Calculated properties

revPBE gives scheelite-type BaWO4 in I41/a (remark: of the electrons alone, at long wavelengths) a real part of the refractive index of 1.80 and a Δn of 0.00525. Measurements on it find a refractive index of 1.84.

revTPSS gives Tl3VS4 in I-43m an E_form of -0.58 eV atom⁻¹.

HSE06 predicts that CdI2-type Se2Zr has a computed smallest direct band-gap energy E_g,dir of 1.88 eV. As measured, Se2Zr (P-3m1) has a smallest direct gap of 1.61 eV.

r²SCANh gives andradite (Ca3Fe2O12Si3) a compression modulus of 159 GPa. As measured, it has a bulk modulus of 159 GPa (andradite (garnet), single crystal, single-crystal X-ray diffraction).

LDA predicts that monoclinic NaS2Sb in C2/c has an E_form of -0.72 eV atom⁻¹.

LAK predicts that α-MnAs in P63/mmc has a length of lattice vector a of 3.834 Å and a lattice parameter c of 5.888 Å. In experiments on it, a = 3.724, c = 5.706 Å (α, NiAs type).

HSE06+D3 predicts that Br3CsMn in P6_3/mmc (remark: in its own antiferromagnetic order) has a magnetization M of 0.00 μB/atom.

PBE gives Cu2MgSiS4 in Pmn21 a computed bandgap energy of 1.62 eV. When it is measured, the band gap is 3.2 eV (powder, UV/Vis/NIR diffuse reflectance).

PBEsol-1/2 predicts that chalcopyrite AgAlTe2 (lattice parameters and atomic positions from r2SCAN+rVV10) has a computed smallest direct band-gap energy E_g,dir of 2.33 eV. Measurements on AgAlTe2 (I-42d) find a band gap of 2.2 eV (chalcopyrite).

r2SCAN gives Cl6W in R-3 a computed smallest direct band-gap energy E_g,dir of 2.03 eV.

PBE predicts that beta-Na2S2 has a length of lattice vector a of 4.512 Å. Experimentally, it has a = 4.494, c = 10.228 Å (β, Li2O2 type, X-ray diffraction).

HSEsol predicts that orthorhombic Bi2O6W in Pca2_1 has a computed bandgap energy of 3.25 eV.

revPBE gives C2GeTi3 MAX phase an E_form of -0.82 eV atom⁻¹.

r²SCANh predicts that Al20LaTi2 in Fd-3m has a magnetization M of 0.00 μB/atom.

G0W0@r²SCAN predicts that Na2Be4(B2O5)(BO3)2 in P1 (on the r2SCAN structure) has a computed bandgap energy of 8.56 eV.

PBEsol gives Au2Ge2La in I4/mmm a speed of sound for longitudinal waves of 3.76 km s⁻¹, a v_T of 1.88 km s⁻¹ and a Debye temp. of 229 K.

revPBE+D3 gives CdI2-type TiCl2 in P-3m1 a V/N of 19.2 Å^3/atom.

PBEsol predicts that wurtzite CdSe in P6_3mc has a NAC-corrected ω_max at Γ of 199 cm^-1. As measured, it has a zone-centre LO phonon of 213 cm⁻¹ (wurtzite, A1, Raman).

PBE predicts that full-Heusler GaMn2V has a length of lattice vector a of 5.817 Å. Experiment gives it a = 5.905 Å (polycrystal, X-ray diffraction).

AM05 predicts that TiFe in Pm-3m has a compression modulus of 210 GPa.

B3LYP gives delafossite CuLaO2 (remark: the highest of several in any direction) a wavenumber of the LO mode at the zone centre of 681 cm^-1.

PBE+D3 predicts that NaCl-type HLi has a speed of sound for longitudinal waves of 11.0 km s⁻¹, a v_T of 7.57 km s⁻¹ and a Debye temp. of 1265 K. When it is measured, the longitudinal speed of sound is 10.05 km/s (polycrystal, 298 K, 7Li isotope, ultrasound), the transverse speed of sound is 6.7 km/s (polycrystal, 298 K, 7Li isotope, shock waves) and the Debye temperature is 936 K (0 to 298 K, calorimetric, average over temperature range).

r2SCAN gives GdPt in Pnma a V/N of 22.6 Å^3/atom. Measurements on it find a volume of 22.25 Å³/atom (diffraction).

B3LYP gives Li2GeO3 in Cmc21 an elastic constant C33 of 141 GPa, an elastic constant C44 of 56.7 GPa and an elastic constant C66 of 39.1 GPa.